DFT results

| formula | symmetry | case | method | calculated band gap [eV] | lab value |
|---|---|---|---|---|---|
| TaZrNbO<sub>6</sub> | #156 | - | DFT (PBE) | 0.0 | - |
| NiAs-type magnesium sulfide | - | - | DFT (PBEsol) | 3.3 | - |
| ferroelectric lithium niobate | - | +0.8% uniaxial strain along [11-20] | GLLB-SC | 6.0 | unstrained LiNbO3 (R3c): band gap = 4.19 eV (ultraviolet reflectivity) |
| δ′-niobium nitride | - | - | WC | 0.0 | NbN (δ, cubic, Fm-3m): band gap = 0 eV (a metal, no gap) |
| LiC | #71 | -2.25% biaxial strain in the (100) plane, other dimensions held | GW (G0W0@PBEsol) | 5.3 | - |
| WSSe | #8 | +3% uniaxial strain along [010] | vdW-DF-cx | 0.8 | WSSe (P3m1): optical gap = 1.89 eV (film, 1 layer, 4 K, reflectance contrast and photoluminescence) |
| Sn<sub>2</sub>Al<sub>2</sub>Pd | #164 | - | DFT (PBEsol) | 0.0 | - |
| ordered ZnS0.25Se0.25Te0.5 | P-42m, No. 111 | - | hybrid DFT (HSE06) | 2.0 | - |